[r²SCAN] Fe1 Ni14 Pt1 (Amm2): E_form = -0.02 eV per atom
[optB88-vdW] Cr1 Te3 (P21/m): density of electronic states g(E) within roughly 0.2 eV on either side of the Fermi level = 0.461 states/eV per atom, DOS spin polarization near EF = 17.56 %, largest on-site spin moment = 2.468 Bohr magnetons
[SCAN+rVV10] As1 B1 Zr2 (Cmcm): density of electronic states g(E) within roughly 0.2 eV on either side of the Fermi level = 0.367 states/eV per atom
[MACE-MPA-0 (machine-learned potential)] orthorhombic KNbO3: E_form = -2.60 eV per atom [experiment: formation enthalpy = -1336 kJ/mol, or -2.769 eV/atom (orthorhombic perovskite, powder, 298 K, oxide melt solution calorimetry with thermochemical cycle)]
[r²SCAN] C1 N1 Sc2 Y6 (P4/mmm): density = 4.389 g cm⁻³, mean nearest-neighbor separation = 2.672 angstrom, cell parameter a = 4.981 angstrom, c lattice constant = 9.905 angstrom, avg. NN distance at the Sc site (12 neighbors) = 3.515 angstrom
[PBEsol+DMFT] Fe1 Ga1 Hf1 Pd1 (I-4m2), +1.2% shear strain between [001] and [110]: highest long-lived on-site d-electron moment in the paramagnetic (PM) phase = 0.991 Bohr magnetons, maximum instantaneous local moment of a d shell = 1.895 Bohr magnetons, QP mass enhancement = 2.470
[r²SCAN] calcium ferrite-type CaAl2O4 (Pnma), +3% biaxial strain in the (001) plane: calculated direct band gap = 5.663 eV
[HSE06] monoclinic Cu2GeS3: minimum first-shell coordination distance d_min of Ge = 2.188 angstrom, maximum first-shell bond length around germanium = 2.331 angstrom
[HSE12s] Ca3 O6 Se1 (R-3): volume = 12.0 Å³/atom
[MS-PBEl] Re2 Se5 Sn2 Te3 (P3m1): calculated Eg = 0.00 eV
[PBEsol+DMFT] Fe4 V3 (I4/mmm), +2% biaxial strain in the (001) plane: highest long-lived on-site d-electron moment in the paramagnetic (PM) phase = 1.274 Bohr magnetons, maximum instantaneous local moment of a d shell = 2.083 Bohr magnetons, QP mass enhancement = 2.797
[optB88-vdW] Na1 P1 Zn1 (P-6m2): arithmetic mean of the Voigt and Reuss shear moduli = 17.31 GPa, polycrystalline Young's modulus (Hill) = 45.51 GPa, elastic stiffness c11 = 143.1 GPa, elastic stiffness c12 = 49.98 GPa, elastic stiffness c13 = 1.28 GPa
[r²SCAN] Ag4 Sc5 Zn1 (P4/mmm), -4.5% uniaxial strain along [110] (remark: doubtful): strain energy = 11.69 meV per atom
[PBEsol] TaW7 (Cmmm): transverse wave speed cT in a polycrystalline solid = 2.796 km/s, elastic-constant Debye temperature TD = 369.6 K
[r2SCAN+D3(BJ)] Cl1 Se1 Y1 (Pmmn): volume = 28.5 Å³/atom
[HISS] C20H16Br2 (P-1), +1.5% biaxial strain in the (001) plane (remark: doubtful): orientationally averaged effective hole mass (harmonic average) = 5.506 m₀
[HSE06] As4 Ba1 O16 Sr1 Zr2 (C2/m): calculated Eg = 5.52 eV
[PBEsol] C4 Ti3 V3 (P3m1): density of electronic states g(E) within roughly 0.2 eV on either side of the Fermi level = 0.498 states/eV per atom, DOS spin polarization near EF = 0.27 %, largest on-site spin moment = 0.458 Bohr magnetons
[HSE06] H1 K1 Na1 P1 (P3m1), +3% uniaxial strain along [11-20]: average lateral strain = -0.532 %
[mBEEF] Np1 S2 (P4/nmm): total magnetic moment per atom = 1.21 μB per atom
[HSE06] Al2 Ru1 Ti1 (F-43m): calculated Eg = 0.90 eV
[r²SCAN] TaNb2VO10 (Cm): orientationally averaged effective hole mass (harmonic average) = 2.486 m₀
[HSE06] Bi1 O3 Ti1 (R-3c): calculated Eg = 0.00 eV
[r2SCAN+rVV10] Pb6 S2 Se1 Te3 (Pmmm): calculated direct band gap = 0.214 eV